Calculated properties

formula, symmetry, system, functional, remark, result, experiment
Li2AgN, No. 123, -, PET-OMat-S (machine-learned potential), -, lowest optical phonon at the zone centre (negative if imaginary) 109.5 cm⁻¹, -
wurtzite InSb, P63mc, -0.8% uniaxial strain along [1-100], PBE, -, "energy relative to the unstrained cell 0.496 meV/atom; uniaxial stress, positive in tension -0.408 GPa", -
Al2NP, No. 156, -, PET-OMat-S (machine-learned potential), without LO-TO splitting, highest zone-center phonon 629 cm⁻¹, -
Al3Ni, No. 166, (0001)-plane biaxial strain: -1.5%, CHGNet 0.3.0 (machine-learned potential), -, volume 14.2 Å³ per atom, -
GaBNP, P3m1, -, rev-vdW-DF2, -, density 3.914 g/cm³; mean distance to the nearest neighbour 2.045 Å; lattice constant a 2.593 Å; lattice constant c 9.141 Å; mean distance from the Ga site to its 9 nearest neighbours 2.651 Å, -
InSbSTe2, -, "sheet, on the lattice of BiSbSTe2", PBE, doubtful, electron affinity 5.62 eV, -
Sr2OCl2, No. 65, -, PBEsol, -, calculated band gap 3.35 eV, -
ScLaO3, No. 156, -, GW (G0W0 from PBE), -, calculated band gap 5.29 eV, ScLaO3 (Pnma): band gap 6.0 eV (onset of optical conductivity)
Ru2SrBaO6, No. 44, under an applied pressure of 10 GPa, PBEsol, -, density of states within about 0.2 eV of the Fermi level 0.527 states/eV per atom; spin polarisation near the Fermi level -0.66 %; largest spin moment on one atom 0.814 μB, -
NiAl, No. 166, in the unit cell of AlCu, PBEsol, -, magnetic moment 0.00 μB per atom, -
cubic ZrBaO3, -, -, WC, -, volume 14.6 Å³ per atom, volume 14.73 Å³/atom (diffraction)
Pb2SiN2Cl2, No. 12, -, rVV10, -, hole mass (harmonic mean over directions) 1.300 m_e, -